Calculated properties

Ge substituting for Ga in Ti2Ru3Ga (P-3m1) (1 in 6) was studied in r²SCAN, where its lattice constant a equals 4.306 Å, its lattice constant c equals 10.50 Å, its mean distance from the doped site to its 14 nearest neighbours equals 2.796 Å and its change in volume per atom equals -0.052 %.
Ta substituting for Ti (15-fold site) in Ti3Pt2Si3 (Cmcm) (1 in 18) was studied in r²SCAN, where its lattice constant a equals 3.807 Å, its lattice constant b equals 10.07 Å, its lattice constant c equals 12.55 Å, its mean distance from the doped site to its 15 nearest neighbours equals 3.009 Å and its change in volume per atom equals 0.017 %.
Within r²SCAN, SrCu4Sn (#216) is found to have a lattice constant a of 7.364 Å.
Within HSE06, As(O) (next to 1 Bi and 2 Mg) in MgBi2O4 (#12) (1 in 16) is found to have a lattice constant a of 10.96 Å, a lattice constant b of 3.455 Å, a lattice constant c of 6.771 Å, a mean distance from the doped site to its 3 nearest neighbours of 2.844 Å and a change in volume per atom of 5.639 %.
Within r²SCAN, S(P) (site 5 of 5) in Al6P5Sb (#156) (1 in 15) is found to have a lattice constant a of 3.945 Å, a lattice constant c of 19.36 Å, a mean distance from the doped site to its 4 nearest neighbours of 2.448 Å and a change in volume per atom of -0.340 %.
Experiment gives ScMn4Al8 (I4/mmm) a = 8.773, c = 5.063 Å (diffraction). ScMn4Al8 (#139) was studied in r²SCAN (remark: doubtful: a missing or small moment may come from starting with too little spin, or none), where its lattice constant a equals 8.661 Å and its lattice constant c equals 4.847 Å.
Within HSE06, Pb(Bi) in CsBiSe2 (#166) (1 in 7) is found to have a lattice constant a of 4.342 Å, a lattice constant c of 25.12 Å, a mean distance from the doped site to its 6 nearest neighbours of 2.988 Å and a change in volume per atom of 0.201 %.
C substituting for O (next to 1 Ge) in Bi2Ge3O9 (P63/m) (1 in 18) was studied in HSE06, where its lattice constant a equals 7.118 Å, its lattice constant c equals 10.14 Å, its mean distance from the doped site to its nearest neighbour equals 1.900 Å and its change in volume per atom equals 2.247 %.